LiTl2TiCl6 (R-3), neutral Li vacancy, 40-atom cell / r2SCAN meta-GGA (remark: doubtful) / density of states within about 0.4 eV of the Fermi level 0.192 states/eV per atom
Cr4GeSe8 (No. 216), neutral V(Se) center (3-fold site), 26 atoms/cell / r²SCAN+rVV10 / density of states within about 0.4 eV of the Fermi level 0.179 states/eV per atom / spin polarisation near the Fermi level 40.19 % / net spin moment of the cell 24.31 μB / largest spin moment on one atom 3.242 μB
Ca2Pt7GaSi3 (No. 119), neutral V(Si) center (5-fold site), 26 atoms/cell / r²SCAN+D3(BJ)-ATM+SOC / density of states within about 0.4 eV of the Fermi level 0.390 states/eV per atom
NbWRuCo5 (No. 25) / HSE06 hybrid DFT / density of states within about 0.4 eV of the Fermi level 0.372 states/eV per atom
Ti6Ga2P (P-62m) / DFT (PBEsol) / density of states within about 0.4 eV of the Fermi level 0.966 states/eV per atom
Co2FeSi (No. 225), Mg(Si) center, site fraction 1/8 / BEEF-vdW / density of states within about 0.4 eV of the Fermi level 0.847 states/eV per atom / net spin moment of the cell 44.08 μB / largest spin moment on one atom 2.845 μB
BaNbAs (P4/nmm), neutral Ba vacancy, 24-atom cell / DFT (PBEsol) / density of states within about 0.4 eV of the Fermi level 0.507 states/eV per atom
PtCu6Zn (No. 123), neutral V(Zn) center, 32 atoms/cell / BEEF-vdW / density of states within about 0.4 eV of the Fermi level 0.295 states/eV per atom
MgFe6P4 (No. 187) / r2SCAN meta-GGA / density of states within about 0.4 eV of the Fermi level 0.863 states/eV per atom
La2MnIr3 (R-3m), Pt substituting for Ir, 1 in 12 / r2SCAN meta-GGA / density of states within about 0.4 eV of the Fermi level 0.642 states/eV per atom / spin polarisation near the Fermi level -6.15 % / net spin moment of the cell 14.02 μB / largest spin moment on one atom 3.712 μB
Heusler MnCo2Ge / r2SCAN meta-GGA / density of states within about 0.4 eV of the Fermi level 0.374 states/eV per atom / spin polarisation near the Fermi level 58.75 % / largest spin moment on one atom 3.243 μB; vs observed: ordered moment 3.25 μB (for Mn, XMCD)
Sc2TiMnSi2 (No. 115) / r2SCAN meta-GGA (remark: doubtful) / density of states within about 0.4 eV of the Fermi level 0.603 states/eV per atom / spin polarisation near the Fermi level -17.86 % / largest spin moment on one atom 3.181 μB
BaIrRhB2 (I-4m2), neutral Ba interstitial, 25-atom cell / r2SCAN meta-GGA / density of states within about 0.4 eV of the Fermi level 0.346 states/eV per atom
Sc3Ir2Zn (No. 123), neutral Ir(Zn) center, 24 atoms/cell / r2SCAN meta-GGA / density of states within about 0.4 eV of the Fermi level 0.396 states/eV per atom
Hf6CrSnPb (No. 174) / OFR2 / density of states within about 0.4 eV of the Fermi level 0.836 states/eV per atom / energy of mixing from Hf6CrSn2 and Hf6CrPb2 in the P-62m structure -0.304 meV/atom
YCu3Al2 (No. 63), La(Y) center, site fraction 1/4 / HSE06 hybrid DFT / density of states within about 0.4 eV of the Fermi level 0.330 states/eV per atom
Pd2Zn3 (R-3m), Ga substituting for Zn (next to 6 Pd and 8 Zn), 1 in 21 / r2SCAN meta-GGA / density of states within about 0.4 eV of the Fermi level 0.211 states/eV per atom
Zr5N5O2 (No. 12), neutral V(Zr) center (next to 4 N and 2 O), 36 atoms/cell / BLYP (remark: doubtful: the average over energy may be far from the value at the Fermi level itself, and can even change the other way) / density of states within about 0.4 eV of the Fermi level 0.155 states/eV per atom
Mg2Rh3In (No. 123) / HSE06 hybrid DFT / density of states within about 0.4 eV of the Fermi level 0.323 states/eV per atom
ScTi2Ga4 (No. 139), neutral Ga(Sc) center, 28 atoms/cell / MS-PBEl / density of states within about 0.4 eV of the Fermi level 0.704 states/eV per atom
Ta5WMo6 (No. 71) / DFT (PBEsol) / density of states within about 0.4 eV of the Fermi level 0.603 states/eV per atom
VPt2S4Te2 (No. 2), neutral Vac(Pt) center, 36 atoms/cell / r2SCAN meta-GGA / density of states within about 0.4 eV of the Fermi level 0.353 states/eV per atom / spin polarisation near the Fermi level 13.43 % / net spin moment of the cell 3.97 μB / largest spin moment on one atom 1.375 μB
Sr2MnFeO6 (No. 123), neutral V(Mn) center, 40 atoms/cell / OFR2 / density of states within about 0.4 eV of the Fermi level 0.379 states/eV per atom / spin polarisation near the Fermi level 40.29 % / net spin moment of the cell 20.57 μB / largest spin moment on one atom 2.827 μB
MAX-phase Ti2GaN, Mo(Ti) center, site fraction 1/16 / r²SCAN+SOC / density of states within about 0.4 eV of the Fermi level 0.421 states/eV per atom
Ba3Zn2Sn2 (No. 12), Hg(Zn) center, site fraction 1/8 / SG4 / density of states within about 0.4 eV of the Fermi level 0.675 states/eV per atom
Mg4In2N (No. 141), neutral V(In) center, 28 atoms/cell / optB88-vdW / density of states within about 0.4 eV of the Fermi level 0.244 states/eV per atom
Sc4TiAl3 (No. 123), neutral V(Ti) center, 32 atoms/cell / DFT-LDA / density of states within about 0.4 eV of the Fermi level 0.854 states/eV per atom / spin polarisation near the Fermi level 1.87 % / net spin moment of the cell 8.006 μB / largest spin moment on one atom 1.545 μB
Au (gold) (No. 12), Pd(Au) center (site 2 of 2), site fraction 1/27 / DFT-LDA (remark: doubtful) / density of states within about 0.4 eV of the Fermi level 0.252 states/eV per atom
Sr2RuGa6 (No. 147), Hg(Ga) center, site fraction 1/18 / r²SCAN+SOC / density of states within about 0.4 eV of the Fermi level 0.423 states/eV per atom
B20 PtAl (No. 198) / HSE06 hybrid DFT / density of states within about 0.4 eV of the Fermi level 0.195 states/eV per atom
CoPtNi2Al4 (No. 139) / HSE06 hybrid DFT / density of states within about 0.4 eV of the Fermi level 0.186 states/eV per atom / spin polarisation near the Fermi level 16.92 % / largest spin moment on one atom 1.604 μB
BaMg2AgSi (No. 107), neutral V(Ag) center, 25 atoms/cell / DFT (PBEsol) / density of states within about 0.4 eV of the Fermi level 0.468 states/eV per atom